Simulation summary

## Hf3ZrB4 (Pmm2, orthorhombic)
r2SCAN results
total magnetic moment per atom: 0.00 μB per atom

## GaNbO4 (I41md, tetragonal)
PBEsol results
bulk modulus: 212 GPa

## Ba3SnS (Pnma, orthorhombic)
G₀W₀@r2SCAN results
electron energy at the onset of rapid impact ionization from G0W0: 1.9 eV
onset energy of fast impact ionization for holes (G0W0): 5.9 eV
G0W0 electron lifetime at 15 eV above the CBM: 0.32 fs
theoretical G₀W₀ QP energy gap taken as input to the ionization rates: 1.16 eV

## Ga5Al3O12 (Cm, monoclinic), temperature: 300
r2SCAN results
lattice thermal conductivity along the c axis at 300 K (BTE, r2SCAN): 14.82 W/(m·K)

## CaNiH3 (Pm-3m, cubic)
PBEsol results
line resistivity at 8 nm linewidth and 300 K (square cross-section): 5.7 μΩ·cm

## MgCo2TiO6 (R3, rhombohedral)
r2SCAN+U results
bulk modulus: 225 GPa

## Cs2PbSi (P-42c, tetragonal), temperature: 300
r2SCAN results
lattice thermal conductivity along the c axis at 300 K (BTE, r2SCAN): 0.21 W/(m·K)

## MnCd2In4Pb2 (C2/m, monoclinic), wavelength: 633, thickness: 10
r2SCAN results
b* color value (+ yellow, − blue): 2
C* (CIE L*C*h): 2
flat-surface solar absorptance: 20 %
T_vis (daylight, 10 nm thick film): 17 %
width of the hyperbolic energy window: 0.00 eV
633 nm reflectivity contrast between light polarizations: 4 points

## NiSn(BO3)2 (R-3, rhombohedral), temperature: 300
Boltzmann equation in r2SCAN+U results
mean relative phonon linewidth at 300 K (BTE, r2SCAN+U): 0.86 %
proportion of κ_lat due to intermode phonon tunnelling at 300 K (Boltzmann transport, r²SCAN+U): 1.26 %

## Ga3AsS3 (Cm, monoclinic)
r2SCAN+rVV10 results
shear elastic modulus: 29 GPa
E: 73 GPa

## CdZnSnTe4 (I-4, tetragonal)
r2SCAN results
volume per atom: 34.2 Å^3/atom

## GaO (P42/m, tetragonal), temperature: 300
r2SCAN results
r2SCAN Boltzmann-transport lattice thermal conductivity κl along the best-conducting direction at 300 K: 45.09 W/(m·K)
mean κ_lat at 300 K with no phonon–isotope scattering (r2SCAN phonon BTE): 27.12 W/(m·K)
proportion of heat-carrying phonon scattering due to four-phonon interactions in an r2SCAN BTE calculation at 300 K: 6.8 %
κ-weighted median phonon MFP (r2SCAN, BTE, 300 K): 95.7 nm
κph,a (300 K, r2SCAN BTE): 17.19 W/(m·K)
lattice thermal conductivity along the b axis at 300 K (BTE, r2SCAN): 17.19 W/(m·K)

## Ti3B2S2 (P-6m2, hexagonal)
r2SCAN results
volume per atom: 11.9 Å^3/atom

## InS (Cmce, orthorhombic)
HSE06 results
theoretical bandgap: 1.16 eV
measured: InS (orthorhombic, Pnnm): band gap = 1.9 eV

## GeAs2 (Pnma)
HSE06 results
theoretical bandgap: 0.44 eV
measured: GeAs2 (Pbam): band gap = 1.06 eV

## pyrite-type CuS2
Meep, on r2SCAN results
193 nm extinction ratio as a wire-grid polarizer: 37.1 dB
193 nm transmittance as a wire-grid polarizer: 22 %

## ZnGa12As2Se13 (Cm, monoclinic)
r2SCAN results
theoretical bandgap: 0.96 eV

## Mo3Tc4RuAl2 (P4/mmm, tetragonal), (105) slab
PBEsol results
E_vac − EF: 4.81 eV

## AgPd2Al5O10H2 (R-3m)
r2SCAN, for the best-conducting or the mean polarisation results
remark: above a zero of ε1 at 1.53 eV that is too damped to count
lowest plasmon energy for the electric field along the most conductive direction or averaged over directions: 23.05 eV

## PtZn4 (Cmcm)
r2SCAN results
ρ: 10.85 g/cc
formation energy ΔEcp relative to the most competing phases: 33 meV atom⁻¹
cohesive energy of the solid: 2.64 eV/atom
N(EF): 0.22 per eV per atom

## Cd4BeSe5 (I-4, tetragonal)
derived from AMSET without the carriers' screening of phonons (r2SCAN's bands fitted to HSE06's, with spin-orbit coupling), and from the phonons' Boltzmann equation (r2SCAN+rVV10) results
maximum p-type thermoelectric figure of merit at 600 K (κL scaled from 300 K): 0.25

## Ga8Sn3Te17 (P4, tetragonal)
an independent-particle absorption spectrum (r2SCAN+rVV10, shifted to HSE06's gap) results
remark: by direct transitions alone, 0.28 eV above the indirect gap
photon energy at which the absorption coefficient reaches 1 μm⁻¹: 1.35 eV

## Ir3Sn2Sb (Cmcm, orthorhombic)
r2SCAN, intrinsic part, bands filled at 300 K results
spin-Hall conductivity (SHC) at the r²SCAN level: 338 ħ/e S/cm
SHC for spin along the spin-current direction (r2SCAN): 340 ħ/e S/cm

## LaNiSbO6 (P312, trigonal)
r2SCAN results
ρ: 5.91 g/cc
formation energy ΔEcp relative to the most competing phases: -9 meV atom⁻¹
cohesive energy of the solid: 5.16 eV/atom